First-principles data

crystal, symmetry, case, lab value, theory, remark, result
CaMg4Ir, Cmcm, -, -, r²SCAN, -, bulk modulus 44 GPa
Ni2TiSi(10-13) surface, "P6_3/mmc, no. 194", ISPIN = 1, -, r²SCAN, -, electron work function 4.29 eV
α-PbO2-type stannic oxide, "Pbcn, no. 60", -, "SnO2 (tetragonal, P42/mnm): formation enthalpy = -577.6 kJ/mol (298.15 K)", r2SCANh, -, formation energy -1.85 eV per atom
Mg3CdSe4, Pmn21, (010) surface, -, r2SCAN+rVV10, -, ionization potential (IP) 6.45 eV
cubic dititanium carbide(100) surface, -, -, -, r²SCAN, -, electron work function 3.80 eV
MgNi2F6, "P-31m, no. 162", -, -, r2SCAN+U, without scattering by spins, "a-axis lattice thermal conductivity κ_lat at room temperature (r2SCAN+U, phonon BTE) 11.92 W/(m·K); r2SCAN+U phonon thermal conductivity in the b direction at room temperature from the Boltzmann transport equation 11.92 W/(m·K); r²SCAN+U Boltzmann transport lattice thermal conductivity κ_lat along [001] at room temperature 9.64 W/(m·K); r2SCAN+U Boltzmann-transport lattice thermal conductivity κl along the highest-κ direction at room temperature 11.92 W/(m·K); average lattice thermal conductivity of the isotopically pure crystal at room temperature (BTE, r2SCAN+U) 11.33 W/(m·K)"
LiV4O10, "P2_1, no. 4", -, -, r2SCAN+U, -, calculated density 3.28 g cm⁻³; decomposition energy ΔEd (compound minus competing phases) 28 meV per atom
Sc2Ti3Si4, P21/c, (001) surface, -, r²SCAN, -, electron work function 3.67 eV
chalcopyrite TlCuSe2, -, -, -, r2SCAN+rVV10, -, maximum plasma frequency over all directions 0.28 eV
Lu2WO6, P42/mnm, -, "Lu2WO6 (P2/c): volume = 11.96 Å³/atom (300 K, diffraction)", HSE, -, cell volume per atom 13.0 A^3/atom
Y3VO6, "Ibca, no. 73", -, -, r²SCAN, with a line 90% as strong at 364 cm⁻¹, frequency of the most intense IR-active mode 300 cm^-1
RbIrSi, "P4/nmm, no. 129", -, -, r²SCAN, -, "a-axis plasma frequency 2.51 eV; ωp,b 2.51 eV; plasma frequency along the c axis 0.15 eV"
CsSm2CuS4, Cmcm, -, -, r2SCAN+rVV10, -, cell volume per atom 24.9 A^3/atom
ZrTa2C3, P-3m1, -, -, GGA-PBEsol, -, calculated density 11.81 g cm⁻³; decomposition energy ΔEd (compound minus competing phases) 1 meV per atom; N(EF) 0.28 per eV per atom
Ta4GaSi, "I422, no. 97", -, -, r²SCAN, -, imaginary part of the interband dielectric function averaged over 800–2500 nm 28.3; ⟨σ_abs⟩/V over the 700–1350 nm band for a small sphere in H₂O 5.2 μm² per μm³; ⟨σ_abs⟩/V over the 400–700 nm band for a small sphere in H₂O 11.1 μm² per μm³
Sc3AuO(301) surface, "I4/mcm, no. 140", -, -, r2SCAN+rVV10, -, surface energy per unit area 1.88 J/m²
Cu2CdSiSe2S2, C2, -, -, r²SCAN, -, "lattice thermal conductivity κa at room temperature from r2SCAN BTE calculations 3.05 W/(m·K); lattice thermal conductivity along the b axis at room temperature (BTE, r2SCAN) 3.39 W/(m·K); κL along c at room temperature (r2SCAN-BTE) 3.51 W/(m·K); phonon MFP at 50% of cumulative κL at room temperature from the Boltzmann transport equation with r2SCAN 118.6 nm; r2SCAN-BTE orientationally averaged lattice thermal conductivity at room temperature in the isotopically pure limit 3.31 W/(m·K); τ_4ph⁻¹/τ_tot⁻¹ for heat-carrying modes (r2SCAN-BTE, T = 300 K) 15.1 %"
LaCuTeS, P21/c, -, -, r2SCAN+rVV10, -, formation energy -1.52 eV per atom
SrSn3S4, "Pm, no. 6", -, -, TASK, -, computed difference between the minimum direct gap and the fundamental gap with the TASK functional 0.00 eV
Rb2LaNb2O7, "Cmcm, no. 63", -, -, r²SCAN, -, computed energy band gap 0.00 eV
Sc2S, P-3m1, -, -, r²SCAN, -, formation energy -1.40 eV per atom
LiH, Fm-3m, -, -, HSE, -, computed energy band gap 3.97 eV
Cu2Mg(PO4)2, "P1, no. 1", -, -, r2SCAN+U+rVV10, -, shear elastic modulus 52 GPa; Young's modulus of elasticity 132 GPa
YCoGa3Ge, I4mm, -, -, "r2SCAN, for the best-conducting or the mean polarisation", above a zero of ε1 at 1.08 eV that is too damped to count, lowest plasmon energy (best-conducting or mean polarization) 15.16 eV